DFT results

| Crystal | Space group | System | experiment | Theory | Remark | Result |
|---|---|---|---|---|---|---|
| BaPbTi2O6 | Fm-3m | - | - | DFT (PBEsol) | - | lowest optical phonon frequency at Γ (imaginary shown as negative) -160.3 cm⁻¹; average high-frequency dielectric constant 7.722; static refractive index n(0) averaged over directions 2.779; birefringence (ne − no) 0.000 |
| cubic AlIn3As4 | P-43m | - | - | PET-OMat-S (machine-learned potential) | - | E_f -0.3 eV per atom |
| Li3InGa2S6 | - | freestanding sheet | - | PET-OMat-S (machine-learned potential) | - | mean 2D Young's modulus 37.54 N/m |
| trigonal Ta2NbTiN4 | P3m1 | biaxial ε∥ = +1%, (0001) plane | - | DFT (PBEsol) | - | volume 10 Å³/atom |
| hcp Zr | - | - | volume = 23.28 Å³/atom (diffraction) | AM05 | - | volume 23 Å³/atom |
| orthorhombic AgNiF4 | Cmmm | - | - | DFT (LDA) | - | largest atomic spin magnetic moment 1.078 Bohr magnetons |
| trigonal Tl2BiAsSnS6 | P3 | - | - | DFT (LDA) | - | electron effective mass m* 0.55 m_e |
| cubic Cd3GaN | Pm-3m | - | - | DFT (r2SCAN) | - | volume 19 Å³/atom |
| orthorhombic MgCdZn2O4 | Amm2 | -1.6% strain applied along the [010] axis | - | HSE06@PBE | - | calculated smallest direct gap 2.292 eV |
| orthorhombic InGaPSb | Ima2 | - | - | DFT (PBE) | - | volume 28 Å³/atom |
| trigonal MnNiAs2 | P-3m1 | (0001) biaxial strain, ε∥ = -3.6%, ε⊥ = 0 | - | DFT (PBE) | not the ground state | electronic DOS in a window of about ±0.2 eV centered on the Fermi energy 0.516 states/eV per atom; average electron speed at the Fermi level 4.716 10⁵ m/s; DOS spin polarization near EF -19.04 %; largest atomic spin magnetic moment 2.188 Bohr magnetons; avg. in-plane stress (+ = tension) -9.846 GPa |
| trigonal MgCdZnO3 | P3m1 | -1.5% strain applied along the [1-100] axis | - | WC | - | mh* (harmonic average over directions) 1.084 m_e |